First-principles data

rev-vdW-DF2 gives SiO₂ in P3̄m1 a calculated energy band gap of 6.0 eV. Experiment gives SiO2 (P3221) an optical gap of 9.65 eV (low-loss EELS onset). GGA-PBEsol predicts that BaSrZn₂SiSn in P3m1 has a mean atomic volume of 27 Å^3/atom. HSE06 gives PtAgNaF₆ in P312 (remark: without LO-TO splitting) a top zone-centre optical mode of 594 cm⁻¹. r²SCAN gives Sc₃C in R3̄m a density of states within about 0.2 eV of the Fermi energy of 1.247 states/eV per atom, an avg. Fermi velocity vF of 1.550 10⁵ m/s, a Drude plasma energy ħω_p averaged over directions of 2.436 eV, an intraband plasma energy for polarisation parallel to the basal plane of 2.627 eV, an ωp ∥ c of 2.000 eV and a direction-averaged ρλ of 15.09 10⁻¹⁶ Ω m². r²SCAN gives PtSrGe₂Si in I4mm an e-ph resistivity at 300 K (I ∥ ab) of 18.33 μΩ-cm, a 300 K lattice-scattering resistivity along c of 24.54 μΩ-cm, an electron-phonon mass enhancement parameter λ of 0.472 and an electron mean free path at 300 K of 8.607 nm. HISS predicts that AlCoTi in I4mm (-1% [001] uniaxial strain) has a mean atomic volume of 13 Å^3/atom. GGA-PBEsol gives Al₄PSb₃ in I4̄2m (in the Al₄AsSb₃ lattice) a lowest zone-center optical phonon frequency (negative if imaginary) of 74.08 cm⁻¹. GGA-PBEsol gives WB₂ in R3̄m an incompressibility of 325 GPa. Measurements on WB2 (P63/mmc) find a bulk modulus of 349 GPa (powder, ultrasonic). PET-MAD-S 1.6 (machine-learned potential) gives Cd₅CaAs₄ in P3̄m1 an elastic stiffness coefficient c11 of 85.53 GPa, an elastic stiffness coefficient c12 of 53.02 GPa, an elastic stiffness coefficient c13 of 32.36 GPa, an elastic stiffness coefficient c33 of 88.11 GPa and an elastic stiffness coefficient c44 of 7.85 GPa. AM05 predicts that Rb2AuBr3Cl in Amm2 has a calculated energy band gap of 0.0 eV. PBEsol+D3(BJ) predicts that MgCdZnTe2Se in C2 has a mean atomic volume of 28 Å^3/atom. r²SCAN+D3(BJ) gives TiZrS₄ in P3̄m1 (under biaxial strain of -2.25% in the (0001) plane) an a of 3.468 angstrom, a unit cell dimension c of 11.60 angstrom, a crystallographic density Dx of 3.673 g/cm³, a ⟨dNN⟩ of 2.476 angstrom, a minimum first-shell distance around Ti of 2.431 angstrom and a longest Ti–neighbour distance in the first coordination sphere of 2.431 angstrom.